DFT results

PBEsol predicts that Na2TaBiO6 [R3] (-0.8% biaxial strain in the (0001) plane) has a theoretical bandgap of 1.37 eV.

r²SCAN predicts that orthorhombic Hf₃Mn₂In [No. 65] has a theoretical bandgap of 0.00 eV.

r²SCAN+D4 gives orthorhombic GaAl₂As₂Sb [No. 44] (+2.4% (010) biaxial strain) a theoretical bandgap of 1.32 eV.

PBEsol predicts that orthorhombic W₃MoC₄ [No. 35] has a theoretical bandgap of 0.00 eV.

r²SCAN+SOC predicts that tetragonal HfTiAl₂ [No. 123] (+1.5% [001]/[110] shear strain) has a theoretical bandgap of 0.00 eV.

HSE06 gives Ga6PSb5 [Pmm2] a theoretical bandgap of 0.64 eV.

HSE06 gives monoclinic InAl₃Ga₃P₄Sb₃ [No. 8] a theoretical bandgap of 0.94 eV.

HSE06 gives triclinic Cu₂HgBr₂ClI [No. 1] a theoretical bandgap of 1.75 eV.

evGW@r²SCAN predicts that wurtzite CdSe [P63mc] (-1% uniaxial strain along [1-100]) has a theoretical bandgap of 1.62 eV. When unstrained CdSe (hexagonal, P63mc) is measured, the band gap is 1.8 eV.

HSE06 gives rhombohedral CdAl₄Sb₄S [No. 160] a theoretical bandgap of 1.35 eV.

rev-vdW-DF2 gives Ti5Si [R32] a theoretical bandgap of 0.00 eV.

sX-LDA predicts that AgAuAl2O4 [P-6m2] (at 10 GPa) has a theoretical bandgap of 1.70 eV.

SCAN gives Ni2HfGe2 [I4/mmm] a theoretical bandgap of 0.00 eV.

r²SCAN+rVV10 predicts that rhombohedral InAlO₃ [No. 160] (+1.5% [11-20] uniaxial strain, lateral dimensions fixed) has a theoretical bandgap of 2.76 eV.

optB88-vdW predicts that monoclinic PbSi₇ [No. 8] has a theoretical bandgap of 0.20 eV.

HSE06 predicts that hexagonal delafossite ScCuO₂ (+2% [0001] uniaxial strain, lateral dimensions fixed) has a theoretical bandgap of 3.68 eV. In the lab, unstrained ScCuO2 (3-layer polytype, R-3m) shows an optical gap of 3.88 eV (powder, UV-vis absorption spectra).

HSE06 gives half-Heusler YPdSb (-1.2% (001) biaxial strain) a theoretical bandgap of 0.40 eV.

HSE06 gives RbCsK3F5 [Cm] a theoretical bandgap of 7.63 eV.

HSE06 gives monoclinic Cd₃PBrI₂ [No. 6] (lattice parameters set to Cd₃PClI₂ values) a theoretical bandgap of 2.13 eV.

HISS+SOC gives tetragonal AgCu₂SbSe₄ [No. 121] (lattice parameters set to AgCu₂PSe₄ values) a theoretical bandgap of 0.76 eV.

LDA predicts that GaAl2N3 [P-3m1] (at 8 GPa) has a theoretical bandgap of 2.94 eV. In the lab, GaAl2N3 (alloy, P63mc) shows a band gap of 4.87 eV (film, optical transmittance and reflectance).

r²SCAN gives KLiBe2Sb2 [P-3m1] a theoretical bandgap of 1.29 eV.

HSE06 gives rhombohedral HgZn₄Se₂Te₃ [No. 160] (uniaxially strained by -2.4% along [11-20]) a theoretical bandgap of 0.51 eV.

HSE06 predicts that orthorhombic Lu₃ScTe₃O₄ [No. 38] has a theoretical bandgap of 0.00 eV.

HSE06 predicts that CdI2-type germanium diiodide (-0.75% (0001) biaxial strain) has a theoretical bandgap of 2.61 eV. In experiments on unstrained GeI2 (P-3m1), the band gap is 2.59 eV (optical measurement).

LMBJ gives CoAsS4 [C2/m] a theoretical bandgap of 0.63 eV.

HSE06+D3 gives hexagonal GaAlSe₂ [No. 187] (lattice parameters set to GaAlTe₂ values) a theoretical bandgap of 0.90 eV.

DD-r²SCANH predicts that tetragonal BaSrCl₂Br₂ [No. 99] has a theoretical bandgap of 6.92 eV.

DD-RSH-CAM gives monoclinic Cs₅K₃S₂Se₂ [No. 8] a theoretical bandgap of 4.00 eV.

WC predicts that tetragonal CdPdAu₆ [No. 139] (under 2 GPa pressure) has a theoretical bandgap of 0.00 eV.

WC predicts that orthorhombic Rb₂PtTe₂ [No. 71] has a theoretical bandgap of 0.86 eV.

evGW0@r²SCAN gives tetragonal sodium bisulfide [No. 87] a theoretical bandgap of 5.34 eV.